Lattice constant a: calculated and measured

majindeite (Mg2Mo3O8): calculated: r2SCAN meta-GGA 5.752 Å | measured: 5.763 Å (293 K, diffraction)
CdGeO3 ilmenite: calculated: DFT (PBEsol) 5.132 Å; r2SCAN meta-GGA 5.125 Å; HSE06 hybrid DFT 5.112 Å | measured: 5.099 Å (structure refinement)
LaB4 (P4/mbm): calculated: revPBE 7.343 Å; DFT (PBE) 7.31 Å; vdW-DF2 7.398 Å; PBE0 7.293 Å; SCAN 7.297 Å; HSE06 hybrid DFT 7.293 Å; DFT-LDA 7.212 Å; DFT (PBEsol) 7.264 Å | measured: 7.32 Å (tetragonal); 7.323 Å (tetragonal); 7.325 Å (UB4 type, single crystal, 293 K, X-ray diffraction)
211 MAX phase Hf2AlC: calculated: r2SCAN meta-GGA 3.264 Å | measured: 3.276 Å; 3.28 Å